[DFT (PBEsol)] hexagonal CuCo3 [P-6m2], under 20 GPa pressure: theoretical band gap = 0.0 eV
[DFT (PBEsol)] trigonal CoPtAsI [P3m1]: theoretical band gap = 0.0 eV
[HSE06@PBE] rhombohedral BaPb2C2O6F2 [R-3m]: theoretical band gap = 5.3 eV
[HSE06@PBE] monoclinic GeSi2O6 [C2], +1.5% equibiaxial strain in (010): theoretical band gap = 6.2 eV
[DFT (PBEsol)] orthorhombic ZrMoGeSi3 [Amm2]: theoretical band gap = 0.0 eV
[DFT (PBE)] MgZn3O4 [Cm], +2.4% biaxial strain in the (100) plane: theoretical band gap = 1.4 eV; vs measured: Mg0.25Zn0.75O (alloy, wurtzite, P63mc): band gap = 3.8 eV (film, 300 K, optical absorption)
[DFT (PBE)] SnSi11 [Cm], -2.25% uniaxial strain along [001], other dimensions held: theoretical band gap = 0.3 eV
[DFT-LDA] cubic SrMoO3: theoretical band gap = 0.0 eV
[HSE06@PBE] demicheleite-(Br) (BiSBr) [Pnma], +3.6% strain applied along the [010] axis: theoretical band gap = 2.5 eV; vs measured: unstrained BiSBr (Pnma): optical gap = 1.96 eV (optical absorption)
[DFT-LDA] SnSb2Se2Te2 [R-3m]: theoretical band gap = 0.0 eV
[DFT (PBEsol)] LaYAl2O6 [I-42m], -1.2% uniaxial strain along [110]: theoretical band gap = 3.6 eV
[r2SCAN meta-GGA] rhombohedral CeC3O6H3 [R3m], +2% equibiaxial strain in (0001): theoretical band gap = 0.0 eV